First-principles data

## La₂Cu₂Zn [Immm, #71]
r2SCAN meta-GGA results
cell length a: 4.386 angstrom
b: 5.328 angstrom
lattice constant c: 9.339 angstrom
theoretical density: 7.156 g/cm^3
mean NN distance: 2.792 angstrom

## CoCu3In2 [Cm]
DFT (PBEsol) results
cell length a: 11.79 angstrom
b: 3.847 angstrom
lattice constant c: 7.632 angstrom
theoretical density: 9.200 g/cm^3
mean NN distance: 2.564 angstrom
conventional-cell β: 92.36 °

## Sr₂FeNbO₆ (strontium iron niobate) [C2/m, #12], +1.2% uniaxial deformation along [010]
HSE06 hybrid DFT results
remark: not the ground state
cell length a: 9.666 angstrom
b: 5.666 angstrom
lattice constant c: 5.608 angstrom
theoretical density: 5.577 g/cm^3
mean NN distance: 2.093 angstrom
minimum first-shell distance around Fe: 2.003 angstrom

## Na₂ZrSeO₆ [R-3, #148]
HSE06 hybrid DFT results
cell length a: 5.372 angstrom
lattice constant c: 13.18 angstrom
theoretical density: 4.723 g/cm^3
mean NN distance: 1.933 angstrom
minimum first-shell distance around Zr: 2.064 angstrom
d_max from Zr to its first coordination shell: 2.064 angstrom

## RbKAuBr₄ [Pmmm, #47]
r2SCAN meta-GGA results
cell length a: 4.387 angstrom
b: 7.460 angstrom
lattice constant c: 7.711 angstrom
theoretical density: 4.219 g/cm^3
mean NN distance: 2.833 angstrom

## γ-GaSe [R3m], at 4.5 GPa
HSE06+D3 results
cell length a: 3.678 angstrom
lattice constant c: 22.73 angstrom
theoretical density: 5.564 g/cm^3
mean NN distance: 2.413 angstrom
minimum first-shell distance around Se: 2.420 angstrom
d_max from Se to its first coordination shell: 2.422 angstrom
lab value: GaSe (phase not stated) at ambient pressure: density 5.03 g/cm³ (298 K); GaSe (γ, R3m) at ambient pressure: a = 3.747, c = 23.91 Å

## RhAs [Pnma], +1.6% uniaxial strain along [001]
r2SCAN meta-GGA results
cell length a: 5.652 angstrom
b: 3.593 angstrom
lattice constant c: 6.190 angstrom
theoretical density: 9.396 g/cm^3
mean NN distance: 2.425 angstrom
minimum first-shell distance around As: 2.425 angstrom
lab value: RhAs (Pnma): a = 5.65, b = 3.58, c = 6 Å (on the paper's own axes); unstrained RhAs (cherepanovite, Pnma): density 9.72 g/cm³ (natural mineral with minor Ru, Pt, Ni, calculated from X-ray cell)

## monoclinic niobium ditelluride [C2/m, #12], ε_biax = +3% in the (010) plane
r2SCAN meta-GGA results
cell length a: 15.51 angstrom
b: 3.650 angstrom
lattice constant c: 9.894 angstrom
theoretical density: 6.666 g/cm^3
mean NN distance: 2.758 angstrom
minimum first-shell distance around Te: 2.689 angstrom
lab value: NbTe2 (C2/m): a = 19.39, b = 3.64, c = 9.38 Å (powder, X-ray diffraction, on the paper's own axes); unstrained NbTe2 (C2/m): density 7.6 g/cm³

## In₂AsP [P1, #1]
r2SCAN meta-GGA results
cell length a: 4.238 angstrom
b: 7.342 angstrom
lattice constant c: 8.148 angstrom
theoretical density: 5.144 g/cm^3
mean NN distance: 2.582 angstrom

## UPSe [P4/nmm, #129]
DFT (PBEsol) results
cell length a: 3.826 angstrom
lattice constant c: 8.092 angstrom
theoretical density: 9.755 g/cm^3
mean NN distance: 2.791 angstrom
minimum first-shell distance around U: 2.834 angstrom
d_max from U to its first coordination shell: 3.034 angstrom
lab value: a = 3.951, c = 8.185 Å (ZrSiS type)

## IrRu5 [Cmmm]
r2SCAN meta-GGA results
cell length a: 3.801 angstrom
b: 11.39 angstrom
lattice constant c: 3.799 angstrom
theoretical density: 14.08 g/cm^3
mean NN distance: 2.677 angstrom
minimum first-shell distance around Ru: 2.671 angstrom

## Cd4ZnSeTe4 [Cm]
DFT (PBEsol) results
cell length a: 14.80 angstrom
b: 4.468 angstrom
lattice constant c: 10.93 angstrom
theoretical density: 5.821 g/cm^3
mean NN distance: 2.670 angstrom
conventional-cell β: 119.3 °